Computed values

According to HSE06, Cd3Zn3SeTe5 (P2/m) (P = 1.5 GPa) has a near-Fermi-level density of states (DOS, window half-width ≈ 0.4 eV) of 0.210 states/eV per atom. At the MACE-MPA-0 (machine-learned potential) level, CaP2GeO6 (R-3) (remark: doubtful: it relaxed to a cell whose proportions differ from the given one's by over 8%) shows a C11 of 111.7 GPa, a C12 of 49.21 GPa, a C13 of 43.43 GPa, a C33 of 71.71 GPa and a C44 of -6.56 GPa. At the HSE06 level, Mn2Fe5Pd3 (P2/m) (remark: doubtful) shows a V/N of 14.4 Å³ per atom. At the r2SCAN level, Ca2CoNi3 (C2/m) (using the Ca2CoPt3 cell parameters) shows a vL (polycrystal) of 3.658 km s⁻¹, a vt (polycrystal) of 1.838 km s⁻¹ and a θD from elastic constants of 234.1 K. At the HSE06 level, MnGa2Al6 (P-62m) shows a V/N of 15.5 Å³ per atom. According to PBEsol, La3LuNi4Sn2 (Amm2) has an enthalpy of formation of -0.55 eV per atom. At the PET-OMat-S (machine-learned potential) level, Sc5InGaN7 (R3m) shows a B0 of 190 GPa. According to rVV10, C2I4O2Pt2 (C2/c) (-2.25% biaxial strain parallel to (001), zero out-of-plane strain) has a mh* (harmonic average over directions) of 1.775 mₑ, a strain energy per atom of 2.597 meV atom⁻¹ and a mean in-plane stress (negative in compression) of -0.709 GPa. At the TM level, Bi2Si2O7 (Fd-3m) shows a CBM effective mass of 0.37 mₑ. According to PET-MAD-S 1.6 (machine-learned potential), SrCaIrAuIn4 (P1) (+1% (001) biaxial strain) has a V/N of 24.0 Å³ per atom. At the LDA level, PdCu2Cd2 (R-3m) shows a near-Fermi-level density of states (DOS, window half-width ≈ 0.2 eV) of 0.296 states/eV per atom. At the r2SCAN level, Co2Pt3Ni2 (R3m) shows a net magnetic moment μ of 0.92 μ_B/atom. According to r2SCAN, ScKSnS4 (Imma) (remark: doubtful) has a mh* (harmonic average over directions) of 1.478 mₑ. According to optB88-vdW, corundum-type V2O3 (R-3c) ([0001]–[11-20] shear strain: +3.38%) has a net magnetic moment μ of 0.76 μ_B/atom. At the HSE06 level, rhombohedral BaBiO3 (R-3) (+1.2% shear strain between [0001] and [11-20]) (remark: doubtful: the cells may differ in a second way, such as a distortion that only some of them made, so their differences needn't come from the stated change) shows a theoretical band gap Eg of 0.87 eV. According to PET-OMAD-S (machine-learned potential), Pd5SnGe (P4/mmm) has a wavenumber of the lowest-lying optical phonon at the Brillouin zone centre (negative if imaginary) of 90.74 1/cm. At the r2SCAN level, Ba3Mn2FeO9 (P3m1) (-1.5% (0001) biaxial strain) shows a near-Fermi-level density of states (DOS, window half-width ≈ 0.4 eV) of 0.435 states/eV per atom, an electron spin polarization in an energy window around EF of 30.55 %, a maximum site-projected spin moment of 3.503 Bohr magnetons, a strain energy per atom of 6.472 meV atom⁻¹ and a mean in-plane stress (negative in compression) of -5.440 GPa. At the PBEsol level, ordered Mg0.5Cd0.5CoNiIn (P-4m2) (P = 8 GPa) shows a V/N of 13.5 Å³ per atom. According to SevenNet-l3i5 (machine-learned potential), TiNb2Ru4Al (R-3m) (ordered R-3m structure with 100% unlike-atom pairs) has a V/N of 15.1 Å³ per atom. According to LDA, Mo2TiSiC4 (P3m1) has a near-Fermi-level density of states (DOS, window half-width ≈ 0.2 eV) of 0.522 states/eV per atom. At the revTPSS level, Sr2SiO4 (I4/mmm) shows a V/N of 12.1 Å³ per atom. At the PBEsol level, TaNi2B4 (Immm) (at 4.5 GPa) shows a near-Fermi-level density of states (DOS, window half-width ≈ 0.2 eV) of 0.386 states/eV per atom. According to HSE06, Cs3NbO4 (Imm2) (+0.75% biaxial strain in the (001) plane) has an a of 6.706 angstrom, a cell parameter along the b axis of 9.230 angstrom, a lattice constant c of 7.034 angstrom, a volumetric mass density of 4.238 g/cm³, a ⟨dNN⟩ of 2.211 angstrom and a minimum first-shell coordination distance d_min of Cs of 2.789 angstrom. According to CAM-B3LYP, Au2ZnGeS4 (Pmn21) has a theoretical minimum vertical band gap of 4.730 eV. When ZnO (P63mc) is measured, the volume is 11.90 Å³/atom (298 K, diffraction). At the rigid-ion Morse (force field) level, CsCl-type ZnO shows a V/N of 8.6 Å³ per atom. Experimentally, MoN (P63mc) has a volume of 10.01 Å³/atom (diffraction). At the MS1 level, NbO-type MoN shows a V/N of 11.4 Å³ per atom. At the PBEsol level, KLiTlSb (R3m) shows a wavenumber of the lowest-lying optical phonon at the Brillouin zone centre (negative if imaginary) of 74.76 1/cm. According to vdW-DF3-opt1, Ti2V2CN3 (Cmmm) has a near-Fermi-level density of states (DOS, window half-width ≈ 0.2 eV) of 0.522 states/eV per atom. According to r2SCAN, Mg3WN4 (C2/m) (+1% biaxial strain parallel to (001), zero out-of-plane strain) has a mh* (harmonic average over directions) of 0.837 mₑ, a strain energy per atom of 1.511 meV atom⁻¹ and a mean in-plane stress (negative in compression) of 2.267 GPa. At the HSE06 level, TiPtS2Se2 (P-3m1) shows a theoretical minimum vertical band gap of 0.479 eV. According to r2SCAN, Fe6PdPt3Ni4 (P1) has a V/N of 12.7 Å³ per atom. According to rev-vdW-DF2, MnS2 (P6_3mc) (↑↓↑↓ spin order) has a net magnetic moment μ of 0.00 μ_B/atom.